orthorhombic intermetallic MgIn₂ (#65) | AM05 | energy of formation: -0.03 eV per atom
LiCd2AlS4 (I-42m) | PBEsol | elastic Debye temperature: 273.2 K
orthorhombic Ge₇C (#38), ε_biax = +0.8% in the (001) plane | HSE12 | density of states within about 0.2 eV of the Fermi level: 0.044 states/eV per atom | energy relative to the unstrained cell: 1.295 meV/atom | mean in-plane stress, positive in tension: 1.272 GPa
rhombohedral sodium magnesium arsenide (NaMgAs) (#166) | PET-MAD-S 1.6 (machine-learned potential) | mean lattice thermal conductivity at 300 K: 4.995 W/(m K) | lattice thermal conductivity across the c axis at 300 K: 5.778 W/(m K) | lattice thermal conductivity along the c axis at 300 K: 3.431 W/(m K) | mean lattice thermal conductivity at 300 K with a single isotope of each element: 5.023 W/(m K)
triclinic magnesium zinc mercury oxide (MgZnHg₂O₄) (#2) | LDA (VWN) (remark: doubtful: it includes the strain energy of another functional's geometry) | energy of mixing from MgHgO2 and ZnHgO2 in the C2/c structure: 0.766 meV/atom
monoclinic Cd₄Hg₂S₃TeSe₂ (#8), -3.6% biaxial (001) strain at constant perpendicular cell length | Stillinger-Weber (force field) | lowest optical phonon at the zone centre (negative if imaginary): 52.87 cm⁻¹
Pt7Ni2 (P-31m), at 7.5 GPa | PBEsol+SOC | density of states within about 0.2 eV of the Fermi level: 1.625 states/eV per atom | largest spin moment on one atom: 0.718 μB | largest orbital moment on one atom, in size: 0.116 μB
monoclinic Ca₂MgTeO₆ (#12) | HSE06 | volume: 11.7 Å³ per atom
rhombohedral cadmium magnesium telluride (Cd₄MgTe₅) (#166) | PBEsol | volume: 26.8 Å³ per atom
CaPd2Zn2 (I4/mmm) | PBEsol | density of states within about 0.2 eV of the Fermi level: 0.361 states/eV per atom | shear modulus (Hill average): 18.90 GPa | Young's modulus (Hill average): 52.84 GPa | elastic constant C11: 100.5 GPa | elastic constant C12: 64.03 GPa | elastic constant C13: 90.10 GPa
tetragonal scandium indium nitride (ScIn₄N₅) (#119) | r²SCAN | hole mass (harmonic mean over directions): 0.613 m_e
InGa3N4 (P-43m) | r²SCAN | volume: 12.4 Å³ per atom
trigonal BaSnSeO₆ (#149) | r2SCAN+D3(BJ) | energy of formation: -1.72 eV per atom
orthorhombic intermetallic La₂PtNiZn₄ (#38), at the lattice parameters of La₂PtAuZn₄ | PBEsol+DMFT | largest lasting moment of a d shell in the paramagnet: 0.053 μB | largest instantaneous moment of a d shell: 0.945 μB | mass enhancement of the quasiparticles: 1.053
orthorhombic intermetallic RuPt (#51), at the lattice parameters of RuRh | r²SCAN | resistivity at 300 K: 15.8 μΩ cm
delafossite AgAlO₂ (#166), ε_biax = +1.6% in the (101̄0) plane | B1WC | volume: 11.1 Å³ per atom [observed: unstrained AgAlO2 (P63/mmc): volume 11.09 Å³/atom (diffraction)]
trigonal strontium magnesium hydride (SrMg₂H₆) (#162), ε_biax = -1.5% in the (112̄0) plane | PET-MAD-S 1.6 (machine-learned potential) | lowest optical phonon at the zone centre (negative if imaginary): 60.06 cm⁻¹
rhombohedral ZrSn₃S₆Se₂ (#166) | PET-MAD-S 1.6 (machine-learned potential) | lowest optical phonon at the zone centre (negative if imaginary): 53.77 cm⁻¹ | mean lattice thermal conductivity at 300 K: 4.450 W/(m K) | lattice thermal conductivity across the c axis at 300 K: 3.843 W/(m K) | lattice thermal conductivity along the c axis at 300 K: 5.663 W/(m K) | mean lattice thermal conductivity at 300 K with a single isotope of each element: 4.506 W/(m K)
monoclinic GeCu₂O₄ (#15), uniaxial [100] strain of -1.2% | r²SCAN | largest spin moment on one atom: 0.687 μB | energy relative to the unstrained cell: 1.283 meV/atom | uniaxial stress, positive in tension: -3.142 GPa [observed: unstrained GeCu2O4 (I41/amd): ordered moment 0.89 μB (for Cu, 2 K, neutron powder diffraction)]
SrYAl2 (Amm2), on the lattice of SrCaAl2 | HSE06 | density of states within about 0.2 eV of the Fermi level: 0.569 states/eV per atom | mean Fermi velocity: 4.204 10⁵ m/s
tetragonal intermetallic HfIrCuSn (#119) | SCAN+rVV10 | computed band gap: 0.27 eV
Cd2MnSe3 (P63mc) | LDA (remark: not the ground state) | net moment: 0.83 μB per atom
tetragonal nickel boride (Ni₂B) (#140), uniaxial [001] strain of +1.2% | HSE06 | lowest optical phonon at the zone centre (negative if imaginary): 121.4 cm⁻¹
LaTiCu2Ga (I-4m2) | PBEsol (remark: doubtful: two programs disagree under PBEsol) | Drude plasma energy (along c): 2.060 eV | resistivity times mean free path, ρλ (along c): 27.40 10⁻¹⁶ Ω m²